Computed values

hexagonal-diamond Ge (space group P63/mmc) / SevenNet-l3i5 (machine-learned potential) / Voigt–Reuss–Hill shear modulus 26.01 GPa / Young's modulus E in the Hill approximation 67.56 GPa / energy relative to the diamond cubic phase 11.57 meV atom⁻¹ [measured: Ge (Fd-3m): Young's modulus 128 GPa; Ge (cubic, Fd-3m): shear modulus 53.82 GPa (298 K)]
AlIn2Cu3O6 (space group C2/m, #12), [100] axis strained uniaxially by +1% / optB88-vdW / calculated smallest direct gap 1.071 eV
HfGeO4 (hafnium germanate) (space group C2/m, #12) / GGA-PBEsol (remark: without LO-TO splitting) / highest optical phonon frequency at Γ 909 cm^-1
Al3GaEu (space group I-4m2, #119), (001) biaxial strain, ε = +2% / GGA-PBEsol / lattice constant a 4.399 Å / cell parameter along the c axis 10.75 Å / density 4.833 g/cm3 / mean nearest-neighbour (NN) spacing 2.726 Å / shortest Al nearest-neighbour distance 2.514 Å / longest Al–X distance (X = first-shell neighbor) 2.623 Å
Au4V (space group I4/m, #87), (110) biaxial strain, ε = +2.4% / SevenNet-l3i5 (machine-learned potential) / E(ε) − E(0) 6.336 meV atom⁻¹ / ⟨σ∥⟩ (tension positive) 2.473 GPa
LiNiAl2 (space group Fm-3m), at 2 GPa / MACE-MPA-0 (machine-learned potential) / frequency of the lowest Γ-point optical mode (negative values denote imaginary frequencies) 214.9 cm^-1
Be2SeS (space group P-4m2) / SCAN / volume per atom 16 A^3/atom
NiPdGeSi (space group Pmn21, #31), (001) biaxial strain, ε = -3% / GGA-PBEsol / lattice constant a 3.317 Å / b lattice parameter 5.333 Å / cell parameter along the c axis 6.136 Å / density 8.133 g/cm3 / mean nearest-neighbour (NN) spacing 2.353 Å / shortest Ni nearest-neighbour distance 2.387 Å
ordered Sn0.5Ge0.5Se (space group Pmc21, #26) / rVV10 (remark: without LO-TO splitting) / highest optical phonon frequency at Γ 202 cm^-1
SnSr2S4 (space group Ama2, #40), [100] axis strained uniaxially by -1% / r²SCAN / average electron effective mass 0.48 mₑ
Pt2Si3C3Sn2 (space group P3m1, #156) / rVV10 / volume per atom 15 A^3/atom
ordered AlSe0.5S0.5, sheet / optB88-vdW / average electron effective mass 0.55 mₑ
Cd3BeO4 (space group Cm, #8) / GGA-PBE / density 6.061 g/cm3 / mean nearest-neighbour (NN) spacing 1.932 Å / lattice constant a 12.42 Å / b lattice parameter 3.412 Å / cell parameter along the c axis 5.916 Å / β angle of the conventional unit cell 116.3 deg
InBP2 (space group R3m, #160) / MACE-MPA-0 (machine-learned potential) / heat of formation 0.2 eV per atom
LiLaBi2 (space group P4/nmm), +0.75% uniaxial strain along [110] / rSCAN / calculated band-gap energy 0.0 eV
ordered Ge0.2Si0.8C (space group Cm, #8), [010] axis strained uniaxially by +3% / GGA-PBE / lattice constant a 10.37 Å / b lattice parameter 3.222 Å / cell parameter along the c axis 7.645 Å / density 3.682 g/cm3 / mean nearest-neighbour (NN) spacing 1.905 Å / shortest Si nearest-neighbour distance 1.886 Å
NbHf2TiSi4 (space group Pmmm, #47) / PET-OMat-S (machine-learned potential) / frequency of the lowest Γ-point optical mode (negative values denote imaginary frequencies) -30.82 cm^-1
KO (dipotassium peroxide) (space group P-62m, #189) / GGA-PBE / average electron effective mass 0.87 mₑ
GeSi4 (space group R-3m) / PBE+SOC / calculated band-gap energy 0.5 eV [measured: Si0.8Ge0.2 (alloy, amorphous): optical gap 1.62 eV (film, hydrogenated (a-Si1-xGex:H), glow discharge)]
PbCl2 (lead dichloride), sheet / GGA-PBE / mean nearest-neighbour (NN) spacing 2.939 Å / geometric thickness (center to center of the outermost atoms) 2.982 Å / lattice constant a 4.386 Å / average of the 3 shortest interatomic distances from the Cl site 2.939 Å
PdIrGe (space group P4/nmm, #129) / GGA-PBE / volume per atom 16 A^3/atom
ordered In0.75Ga0.25N (space group P3m1, #156) / GFN1-xTB (tight binding) / bulk elastic modulus 81 GPa
HfPbNP, sheet, +1.5% equibiaxial in-plane strain / GGA-PBE / mean nearest-neighbour (NN) spacing 2.420 Å / geometric thickness (center to center of the outermost atoms) 4.208 Å / shortest P nearest-neighbour distance 2.708 Å / longest P–X distance (X = first-shell neighbor) 2.851 Å
ordered Na0.5Li0.5BO2 (space group C2, #5) / GGA-PBE / heat of formation -2.3 eV per atom
CdSiSeTe2, sheet / PBE+SOC (remark: doubtful) / workfunction 4.6 eV
PtMo (space group Pm-3m, #221) / PET-OMat-S (machine-learned potential) / volume per atom 16 A^3/atom
NiCoSi4 (space group P4/mmm, #123) / AM05 / DOS near EF (about ±0.2 eV) 0.181 states/eV per atom
MoZrN2 (space group P-6m2, #187), (0001) biaxial strain, ε = +2% / GGA-PBEsol / DOS near EF (about ±0.2 eV) 0.268 states/eV per atom / average electron speed at the Fermi level 2.296 10⁵ m/s / E(ε) − E(0) 15.08 meV atom⁻¹ / ⟨σ∥⟩ (tension positive) 11.24 GPa
ordered Li2ZnSi0.5Ge0.5O4 (space group Pm, #6) / MACE-MPA-0 (machine-learned potential) / heat of formation -2.2 eV per atom
ordered Ga0.25Sc0.75N (space group Pmm2, #25), at a pressure of 4 GPa / GGA-PBE / longest Sc–X distance (X = first-shell neighbor) 2.243 Å / ΔV/V -2.363 %
V2O5 (vanadia) (space group I4/mmm, #139) / GGA-PBEsol / volume per atom 15 A^3/atom [measured: V2O5 (Pmmn): volume 12.80 Å³/atom (292 K, diffraction)]
ordered In0.5Al0.5Sb (space group Pmm2, #25) / GGA-PBE / lattice constant a 5.627 Å / b lattice parameter 5.804 Å / cell parameter along the c axis 3.191 Å / density 6.141 g/cm3 / mean nearest-neighbour (NN) spacing 2.953 Å